Q: What does PBE+D3(BJ) give for Sn2Ge2S4Se3Te [P3m1] (4 + 4 superlattice)?
A: The density of states within about 0.4 eV of the Fermi level is 0.250 states/eV per atom.

Task: estimate the MACE-MPA-0 (machine-learned potential) result for orthorhombic ScLuLa₆ [Pmm2] (superlattice period 1 + 1).
Answer: shear modulus (Hill average) 12.95 GPa, Young's modulus (Hill average) 34.27 GPa, Poisson's ratio (Hill average) 0.323, longitudinal speed of sound in a polycrystal 2.796 km/s, transverse speed of sound in a polycrystal 1.429 km/s and elastic Debye temperature 146.5 K

Q: What does HSE06@PBE give for Ruddlesden–Popper Nb₂SrLi₂O₇ [I4/mmm]?
A: The computed band gap is 3.53 eV.

Q: What does SevenNet-l3i5 (machine-learned potential) give for SiGeO4 [F-43m]?
A: The volume is 19.1 Å³ per atom.

Q: What does PBE+rVV10L give for a sheet of zirconium disulfide (ZrS₂) (remark: doubtful: it includes the strain energy of another functional's geometry)?
A: The formation energy is -1.56 eV per atom.

Q: What does optB86b-vdW give for trigonal germanium diselenide (GeSe₂) [P3̄m1] (remark: doubtful: it includes the strain energy of another functional's geometry)?
A: The formation energy is -0.15 eV per atom.
Experiment gives GeSe2 (phase not stated) a formation enthalpy of -93.2 kJ/mol (single crystal, 298.15 K, mean of two discrepant calorimetric methods, uncertainty 12 kJ/mol, fluorine combustion).

Q: What does GFN1-xTB (tight binding) give for gallium phosphide (GaP)?
A: The bulk modulus is 69 GPa.
Measurements on it find a bulk modulus of 89 GPa (cubic).

Q: What does r2SCAN+D3(BJ) give for a sheet of indium monosulfide (InS)?
A: The ionization energy is 6.70 eV.

Q: What does PET-OMat-S (machine-learned potential) give for trigonal Cr₂VNbTi₂N₆ [P3̄m1] (superlattice period 2 + 2)?
A: The elastic constant C44 is 150.7 GPa, the Poisson's ratio (Hill average) is 0.289, the longitudinal speed of sound in a polycrystal is 8.236 km/s, the transverse speed of sound in a polycrystal is 4.486 km/s and the elastic Debye temperature is 705.2 K.

Task: estimate the GGA-PBEsol result for HfTiH4 [P4/nmm] (2 + 2 superlattice).
Answer: density of states within about 0.4 eV of the Fermi level 0.296 states/eV per atom

Task: estimate the PET-OMat-S (machine-learned potential) result for Ta3Nb3Sb2 [R-3] (2 + 2 superlattice).
Answer: formation energy -0.17 eV per atom

Q: What does PBEsol+D3 give for CdHgSTe [P3m1] (remark: doubtful: it includes the strain energy of another functional's geometry)?
A: The formation energy is -0.28 eV per atom.

Q: What does LDA (VWN) give for monoclinic ordered MnSTe₀.₅Se₀.₅ [Pm] (superlattice period 1 + 1)?
A: The computed band gap is 0.00 eV.

Q: What does r²SCAN give for trigonal ordered Hg₀.₅Zn₀.₅Se₀.₅Te₀.₂₅S₀.₂₅ [P3m1] (superlattice period 2 + 2)?
A: The formation energy is -0.46 eV per atom.

Q: What does LDA give for a sheet of MoS2 (two layers, turned 180°, S over a hollow)?
A: The ionization energy is 5.50 eV.

Task: estimate the GGA-PBE result for tetragonal ordered Cs₀.₅Rb₀.₅SnBr₃ [P4/mmm] (superlattice period 2 + 2).
Answer: electron effective mass 0.14 electron masses

Task: estimate the GW (G0W0 from PBE) result for trigonal ordered MoSe₁.₅Te₀.₅ [P3m1] (remark: doubtful).
Answer: computed band gap 0.82 eV
Experiment gives MoSe1.5Te0.5 (alloy, P63/mmc) an optical gap of 1.42 eV (1 layer, photoluminescence peak).

Q: What does PBE+D4 give for a sheet of ordered In₀.₅Ga₀.₅Se₀.₅Te₀.₅ (parallel-stacked bilayer, Se on top of Ga) (remark: doubtful)?
A: The electron affinity is 3.76 eV.

Q: What does r²SCAN give for orthorhombic Ag₃Al₃Li₂ [Pmmn] (superlattice period 2 + 2)?
A: The volume is 15.9 Å³ per atom.

Task: estimate the SevenNet-l3i5 (machine-learned potential) result for tetragonal ordered LaAl₀.₅Ga₀.₅O₃ [P4/mmm] (superlattice period 2 + 2).
Answer: volume 11.5 Å³ per atom

Q: What does PBE+D3(BJ) give for orthorhombic ordered AlSb₀.₅As₀.₅ [Pca2₁] (superlattice period 2 + 2) (remark: doubtful)?
A: The electron effective mass is 0.23 electron masses.

Task: estimate the GGA-PBEsol result for monoclinic magnesium metastannate (MgSnO₃) [Cm].
Answer: density 5.703 g/cm³, mean distance to the nearest neighbour 2.023 Å, lattice constant a 13.47 Å, lattice constant b 3.190 Å, lattice constant c 5.177 Å and β of the conventional cell 90.30 °

Task: estimate the GW (G0W0 from PBE) result for AlSb [F-43m].
Answer: computed band gap 1.71 eV
Experimentally, it has a band gap of 1.62 eV (300 K).

Q: What does LDA give for a sheet of TiSeTe (two layers, parallel, Se over Se) (remark: doubtful)?
A: The work function is 5.01 eV.

Task: estimate the rev-vdW-DF2 result for a sheet of Bi₂PbTe₄ (bilayer, 0° twist, Te atop Te).
Answer: electron affinity 4.56 eV

Task: estimate the GGA-PBEsol result for monoclinic bismuth antimonide (BiSb) [P2/m] (superlattice period 3 + 3).
Answer: computed band gap 0.00 eV

Q: What does PET-MAD-S 1.6 (machine-learned potential) give for trigonal ScLiSeS [P3m1] (superlattice period 4 + 4)?
A: The volume is 22.5 Å³ per atom.

Q: What does AM05 give for trigonal ordered InAl₀.₅Ga₀.₅O₃ [P3̄m1] (superlattice period 2 + 2) (remark: doubtful: it includes the strain energy of another functional's geometry)?
A: The formation energy is -1.98 eV per atom.

Task: estimate the GGA-PBEsol result for cubic SnAlHf₆ [Pm3̄].
Answer: volume 20.5 Å³ per atom

Q: What does LDA give for TaWCN [P3m1] (1 + 1 superlattice) (remark: doubtful)?
A: The lattice constant c is 6.000 Å.

Task: estimate the GGA-PBE result for tetragonal Ni₃Co₃Fe₂ [P4̄m2].
Answer: magnetic moment 1.49 μB per atom

Q: What does GGA-PBE give for monoclinic GaSbSe₃ [Cc]?
A: The formation energy is -0.37 eV per atom.